Simulation summary

Crystal & Symmetry & System & lab value & Functional & Remark & Highest Γ-point phonon frequency [cm-1] \\
\hline
orthorhombic CaSi6N8 & Imm2, #44 & - & - & PET-OMat-S (machine-learned potential) & without LO-TO splitting & 1074 \\
TaVS5 & P2/m & - & - & PET-MAD-S 1.6 (machine-learned potential) & without LO-TO splitting & 467 \\
B2 CoGa & Pm-3m & - & - & PET-MAD-S 1.6 (machine-learned potential) & without LO-TO splitting & 244 \\
Li4AsH & I41/a & -0.75% uniaxial strain along [001] & - & PBEsol & without LO-TO splitting & 936 \\
CdSe & F-43m & on the lattice of CdS & unstrained CdSe (zincblende, F-43m): zone-centre TO phonon = 169 cm⁻¹ (300 K) & PBEsol & without LO-TO splitting & 210 \\
half-Heusler HfNiPb & - & - & - & LAK & without LO-TO splitting & 216 \\
wurtzite boron nitride & - & - & BN (hexagonal, AA' stacking, P63/mmc): highest zone-centre phonon = 1367 cm⁻¹ (infrared spectroscopy) & PBE & without LO-TO splitting & 1111 \\
tetragonal Ge3Si & P-4m2, #115 & under uniaxial strain of +1% in the [001] direction & - & Tersoff (force field) & without LO-TO splitting & 429 \\